{"compound": "2H-copper(I) gallium oxide", "system": "[0001] axis strained by +2%, remaining dimensions unchanged", "method": "DFT (PBEsol)", "effective mass of electrons [m_e]": 0.44}
{"compound": "MgAu2Ga", "space_group": "P6_3/mmc, no. 194", "method": "WC", "volume per atom [Å³ per atom]": 18.1, "observed": "volume 17.91 Å³/atom (297 K, diffraction)"}
{"compound": "zinc tin diarsenide", "space_group": "Cm, no. 8", "method": "MS-B86bl", "remark": "doubtful: it includes the strain energy of another functional's geometry", "E_f [eV/atom]": -0.13, "observed": "ZnSnAs2 (I-42d): formation enthalpy -58.6 kJ/mol"}
{"compound": "InAl4AsPSb3", "space_group": "P1, no. 1", "system": "P1-ordered, unlike-pair fraction 60%", "method": "MS1", "total energy with respect to the Cm-ordered phase [meV atom⁻¹]": 0.518}
{"compound": "B1 zinc(II) oxide", "method": "HSE06 hybrid DFT", "calculated band gap [eV]": 2.71, "observed": "ZnO (phase not stated): band gap 3.37 eV (direct, bulk, approximate)"}
{"compound": "lanthanum orthoferrite", "space_group": "Imma, no. 74", "system": "+1.6% biaxial strain parallel to (001), zero out-of-plane strain", "method": "HSE06 hybrid DFT", "largest atomic spin magnetic moment [Bohr magnetons]": 4.200, "ΔE vs. the undeformed cell [meV atom⁻¹]": 7.249, "direction-averaged in-plane stress σip (positive for tension) [GPa]": 5.705, "observed": "unstrained LaFeO3 (orthorhombic perovskite, Pnma): ordered moment 4.6 μB (for Fe)"}
{"compound": "SrCu", "space_group": "I4/mmm", "method": "vdW-DF-cx", "E_f [eV/atom]": 0.14}
{"compound": "Si5C3Ge2", "space_group": "P3m1, no. 156", "method": "r2SCAN meta-GGA", "lattice parameter a [Å]": 3.352, "unit cell dimension c [Å]": 14.36, "crystallographic density Dx [g/cc]": 3.823, "average nearest-neighbor distance [Å]": 1.992}